Calculated properties

MS2 predicts that NiPt in R-3m has a net magnetic moment μ of 0.56 μ_B/atom. Experimentally, Ni0.5Pt0.5 (alloy, Fm-3m) has a saturation moment per atom of 0.22 μB (average moment per atom).
DFT-r2SCAN gives Fe2CoPt in Cmcm a net magnetic moment μ of 2.03 μ_B/atom.
WC predicts that cubic Heusler Mn3Ga (remark: not the ground state) has a net magnetic moment μ of 0.75 μ_B/atom. As measured, Mn3Ga (cubic D0_3, Fm-3m) has a saturation moment per atom of 0.133 μB (film, 300 K, on V-buffered MgO, possible atomic disorder).
DFT-r2SCAN gives Li2CaMn3O8 in No. 166 a net magnetic moment μ of 0.64 μ_B/atom.
optB88-vdW predicts that ZrMoS4 in No. 10 has a net magnetic moment μ of 0.00 μ_B/atom.
DFT-PBEsol gives Mn3IrN in No. 115 a net magnetic moment μ of 0.00 μ_B/atom.
rSCAN predicts that Ti3VO8 in No. 115 (+1.6% uniaxial deformation along [001]) has a net magnetic moment μ of 0.08 μ_B/atom.
DFT (LDA) predicts that ordered Hf0.5Ti0.5NbO4 in No. 35 (+4.5% biaxial strain parallel to (010)) has a net magnetic moment μ of 0.16 μ_B/atom.
DFT (LDA) predicts that MnFe6Co in I4/mmm has a net magnetic moment μ of 2.04 μ_B/atom.
DFT (LDA) gives NbWV2S8 in No. 187 (magnetic ordering: ferromagnetic) a net magnetic moment μ of 0.00 μ_B/atom.
DFT-PBE gives Bi2FeAlO6 in No. 146 (-0.75% biaxial strain parallel to (0001)) a net magnetic moment μ of 0.50 μ_B/atom.
PW91 predicts that ZnCo3C in Pm-3m has a net magnetic moment μ of 0.22 μ_B/atom.
DFT-HSE06 predicts that a sheet of MnFeP2Te6 has a net magnetic moment μ of 0.49 μ_B/atom.
HSEsol predicts that ErVO3 in No. 221 (remark: doubtful) has a net magnetic moment μ of 0.20 μ_B/atom.
DFT-r2SCAN gives Ni6CuAl in No. 123 (shear strain of +5.4% between the [001] and [110] directions) a net magnetic moment μ of 0.32 μ_B/atom.
DFT-HSE06 gives BiMn2SbO6 in No. 146 a net magnetic moment μ of 0.80 μ_B/atom.
DFT (LDA) gives MnCo5Pd2 in P3m1 (remark: doubtful) a net magnetic moment μ of 0.83 μ_B/atom.
DFT-r2SCAN predicts that LiFeTiO4 in No. 5 has a net magnetic moment μ of 0.00 μ_B/atom. Measurements on LiFeTiO4 (spinel, Fd-3m) find a saturation moment per atom of 0.02 μB (quenched from 1000 °C).
DFT-PBEsol gives CsCl-type CoSi in Pm-3m a net magnetic moment μ of 0.22 μ_B/atom.
DFT (LDA) gives Cs2TlMnF6 in No. 225 a net magnetic moment μ of 0.40 μ_B/atom.
DFT-r2SCAN gives L10 FeNi in No. 123 (at p = 10 GPa) a net magnetic moment μ of 1.71 μ_B/atom. Experiment gives Fe0.5Ni0.5 (alloy, Fm-3m) at ambient pressure a saturation moment per atom of 1.56 μB (single crystal, 300 K, disordered, volume magnetization).
DFT (LDA) gives Fe3Pt2 in No. 123 (magnetic ordering: ferromagnetic) a net magnetic moment μ of 1.80 μ_B/atom.
DFT-PBEsol predicts that Co3PtNi3 in R3m (-1% uniaxial strain along [0001]) has a net magnetic moment μ of 1.01 μ_B/atom.
DFT-PBEsol gives MnNbAs2 in No. 164 a net magnetic moment μ of 0.77 μ_B/atom.